Q: What does r²SCAN give for the Cu2Sb2Sr (110) surface (P4/nmm, #129) (thickness t = 9.0 Å)?
A: The work function is 4.08 eV.

Q: What does PBEsol give for the As2W (100) surface (C2/m, #12) (thickness t = 11.9 Å)?
A: The work function is 4.66 eV.

Task: estimate the PBEsol result for zinc blende SZn (F-43m, #216).
Answer: lattice constant a 5.351 Å, density 4.225 g/cm³, mean distance to the nearest neighbour 2.317 Å and shortest distance between two atoms 2.317 Å
When it is measured, a = 5.41 Å (quoted from Landolt-Börnstein) and the density is 4.09 g/cm³ (α, cubic, 293 K).

Q: What does PBE give for the InS2Se2Ta (001) surface (P21/c, #14) (thickness t = 9.5 Å) (remark: doubtful: it includes the strain energy of another functional's geometry)?
A: The surface energy is -0.06 J/m².